First-principles data

* rhombohedral In1 N1 Ti2 [R3m, no. 160], (11-20) surface, 6.1 Å slab: DFT-PBEsol E_surf 2.01 J/m²
* YbCuAs2 [P4/nmm], (100) surface, 9.7 Å film: HSEsol density of states N(E) averaged over approximately EF ± 0.2 eV 0.532 states/eV per atom
* GaAl2PSb2 [Imm2], (100) surface, 8.4 Å film: vdW-DF2 computed Eg 1.17 eV
* Sr3Pd2Al9 [Immm], Sn substituting for Al (4-fold site), 3.7% Sn: DFT-r2SCAN (remark: doubtful: the cells may differ in a second way, such as a distortion that only some of them made, so their differences needn't come from the stated change) density of states N(E) averaged over approximately EF ± 0.4 eV 0.350 states/eV per atom
* cubic Ge1 Mn2 Ti1 [Fm-3m, no. 225], substitutional tantalum on the titanium site (Ta_Ti), site fraction 1/8: DFT-r2SCAN (remark: doubtful) density of states N(E) averaged over approximately EF ± 0.4 eV 0.554 states/eV per atom, spin polarization near the Fermi level -11.96 %, total magnetic moment per cell 38.62 μ_B, maximum local spin moment 3.222 μ_B
* LaRhPF [P4/nmm], (100) surface, 3.9 Å film: DFT-PBEsol E_surf 1.10 J/m²
* tetragonal Cs1 F1 Sr1 Te1 [P4/nmm, no. 129]: DFT-r2SCAN mh* (harmonic average over directions) 1.111 m_e, Hill-averaged shear modulus GH 6.47 GPa, Hill Young's modulus EH 17.98 GPa, second-order elastic constant C11 33.42 GPa, second-order elastic constant C12 23.83 GPa, second-order elastic constant C13 17.52 GPa
* monoclinic Mo3 Se7 Ta1 Te1 [Cm, no. 8], neutral vacant molybdenum site (Va_Mo) (next to 5 Se and 1 Te), calculated in a cell of 24 atoms: DFT-HSE06 density of states N(E) averaged over approximately EF ± 0.4 eV 0.275 states/eV per atom
* rhombohedral Ca1 Li4 Sb2 [R-3m, no. 166]: r2SCAN+rVV10 electron effective mass m* 0.37 m_e
* monoclinic Ga3 Hf3 Zn1 [C2/m, no. 12], (100) surface, 9.5 Å slab: DFT-PBEsol density of states N(E) averaged over approximately EF ± 0.2 eV 0.620 states/eV per atom
* Po [R-3m]: DFT-PBEsol mean atomic volume 35.7 Å³/atom; vs experiment: volume = 36.61 Å³/atom (diffraction)
* K2B2ZrO6 [R-3m]: DFT-HSE06 computed max. energy gap near EF 5.319 eV, computed energy separation between the highest filled and lowest empty states 5.319 eV
* RuTlF6 [R-3m], (11-20) surface, 7.7 Å film: HISS ionization potential (IP) 10.17 eV
* monoclinic Ge2 Si2 Y3 [C2/m, no. 12]: DFT-PBEsol density of states N(E) averaged over approximately EF ± 0.2 eV 0.431 states/eV per atom, Hill-averaged shear modulus GH 55.30 GPa, Hill Young's modulus EH 137.6 GPa, Poisson's ratio νH in the Hill approximation 0.244, aggregate compressional wave velocity VP 5.501 km/s, transverse wave speed cT in a polycrystalline solid 3.200 km/s
* HfTa5W6 [Immm], (001) surface, 6.8 Å film: GAM work function φ 4.72 eV
* hexagonal In1 Ni3 [P6_3/mmc, no. 194], substitutional sodium on the indium site (Na_In), site fraction 1/6: DFT-r2SCAN (remark: doubtful: it includes the strain energy of another functional's geometry) substitution energy E_sub 2.27 eV
* MnNi2Al3, (110) film, about 8 Å thick: DFT-PBEsol density of states N(E) averaged over approximately EF ± 0.2 eV 0.474 states/eV per atom, spin polarization near the Fermi level -5.50 %, maximum local spin moment 3.021 μ_B
* cubic Al1 Au4 Ti4 Tl3 [P-43m, no. 215]: HISS bulk modulus B0 126 GPa
* Ti2Pd3Au4 [C2/m]: DFT-r2SCAN D_calc 13.91 g/cm^3, mean nearest-neighbour (NN) spacing 2.733 Å, lattice constant a 9.133 Å, b 3.918 Å, unit cell dimension c 8.555 Å, β angle of the conventional unit cell 110.2 deg
* rhombohedral As1 Ga1 In1 N1 [R3m, no. 160]: PET-OMat-S (machine-learned potential) mean atomic volume 19.8 Å³/atom
* tetragonal Ir4 Nb5 Pd1 [P4/mmm, no. 123], (110) surface, 8.0 Å slab: DFT-r2SCAN density of states N(E) averaged over approximately EF ± 0.2 eV 0.857 states/eV per atom
* monoclinic Cd5 O6 Zn1 [C2/m, no. 12], (010) surface, 4.9 Å slab: PBEsol+D3 (remark: doubtful) work function φ 4.56 eV
* Cl1 H2 La1, 2D slab: r2SCAN+D3(BJ) E_vac − E_CBM 3.84 eV
* Pt3Au [R-3m], neutral B interstitial, 36-atom cell, Pt-rich: r2SCAN+SOC (remark: doubtful: it includes the strain energy of another functional's geometry) formation enthalpy -0.45 eV